We ran MACE-MPA-0 (machine-learned potential) on rhombohedral Sr₂PdCu in R3m, No. 160 and found that its cell volume per atom is 32.9 Å3/atom.
When monoclinic AgZnGaS₃ in Cm, No. 8 is calculated with r²SCAN, the lowest Γ-point phonon frequency excluding acoustic modes (imaginary reported as negative) is 44.89 cm^-1.
We ran GGA-PBEsol on orthorhombic TaW₃N₄ in Cmm2, No. 35 and found that its compression modulus is 394 GPa.
When tetragonal TaGaAl₂ in I4/mmm, No. 139 is calculated with optB88-vdW, the DOS near EF (about ±0.2 eV) is 0.141 states/eV per atom.
When cubic VFe₄Pd in F4̄3m, No. 216 is calculated with GGA-PBEsol (remark: doubtful), the magnetic moment is 0.96 μB per atom.
We ran r²SCAN on tetragonal MnCoSi₄ in P4/mmm, No. 123 (remark: without LO-TO splitting) and found that its highest optical phonon frequency at Γ is 525 cm^-1.
We ran DFT-LDA on MgPt3Se8 in R-3m and found that its calculated energy gap is 0.00 eV.
We ran GGA-PBEsol on Sr4GeSI2 in P2/m (remark: without LO-TO splitting) and found that its highest optical phonon frequency at Γ is 192 cm^-1.
We ran r²SCAN on monoclinic SbGa₃NAs₃ in Pm, No. 6 and found that its ρ is 5.626 g/cm^3, its mean distance to the closest neighbouring atom is 2.251 Å, its lattice parameter along the a axis is 5.088 Å, its b-axis lattice constant is 3.789 Å, its c is 8.722 Å and its conventional unit-cell parameter β is 90.11 degrees.
When TaNO in C2/m (-1.2% biaxial strain in the (100) plane) is calculated with optB86b-vdW, the calculated lowest direct band-gap energy E_dir is 2.435 eV. Measurements on unstrained TaNO (C2/m) find a smallest direct gap of 2.59 eV (powder, optical).
When monoclinic CuAl₃ in C2/c, No. 15 is calculated with GGA-PBEsol, the DOS near EF (about ±0.2 eV) is 0.347 states/eV per atom.
We ran r²SCAN on tetragonal CdZnGeSe₄ in I4̄, No. 82 (+1.2% axial strain in the [100] direction) (remark: without LO-TO splitting) and found that its highest optical phonon frequency at Γ is 280 cm^-1.
We ran GGA-PBEsol on orthorhombic Cs₂AgAs in Cmcm, No. 63 ((001) plane strained biaxially by +1.5%) and found that its calculated lowest direct band-gap energy E_dir is 1.000 eV.
When tetragonal SrMg₂PtGe in I4mm, No. 107 is calculated with HSE, the ΔEf is -0.69 eV per atom.
When hexagonal Sc₅C₃N in P6₃mc, No. 186 is calculated with GW (G0W0 from HSE06), the calculated energy gap is 0.63 eV.
We ran GGA-PBEsol on tetragonal MgC₂ (magnesium dicarbide) in P4₂/mnm, No. 136 ((001) plane strained biaxially by +0.5%) and found that its E_strain is 0.430 meV atom⁻¹ and its mean in-plane stress σ∥ (positive = tensile) is 1.139 GPa.